Calculations on Li3PO4 (lithium orthophosphate) (space group #218) with HSE06 yield a calculated bandgap energy of 7.49 eV. As measured, Li3PO4 (Pnma) has an optical gap of 8.16 eV (single crystal, 293 K, optical absorption edge at K = 100 cm-1).
With HSE06, we obtain for CdZn2TeSe2 (space group Cmc21) a calculated bandgap energy of 2.04 eV.
Calculations on Bi2O3 (bismuth sesquioxide) (space group #62) with r2SCAN yield a calculated bandgap energy of 2.33 eV. In the lab, Bi2O3 (α, monoclinic, P21/c) shows a band gap of 2.85 eV.
Calculations on Zr2SiO6 (space group #14) with r2SCAN yield a calculated bandgap energy of 4.44 eV.
Calculations on ruthenium boride (Ru5B2) (space group #187) with r2SCAN yield a calculated bandgap energy of 0.00 eV.
Calculations on Rb2Ba2OTe2 (space group #139) with GW (G0W0@HSE06) yield a calculated bandgap energy of 4.47 eV.
With r2SCAN, we obtain for ScNbTcIn (space group F-43m) a calculated bandgap energy of 0.00 eV.
Calculations on barium vanadium tungsten oxide (Ba2VWO6) (space group #225) with HSE06 yield a calculated bandgap energy of 1.37 eV.
Calculations on LiTl2CuSiTe4 (space group P1) with HSE06 with spin-orbit coupling yield a calculated bandgap energy of 0.88 eV.
With r2SCAN, we obtain for lutetium niobium germanide (LuNbGe) (space group #129) a calculated bandgap energy of 0.00 eV.
Calculations on Na2Hg2O2(O2) (space group #2) with HSE06 yield a calculated bandgap energy of 1.61 eV.
Calculations on rhodium tantalum oxide (RhTaO4) (space group #109) with HSE06 yield a calculated bandgap energy of 2.73 eV.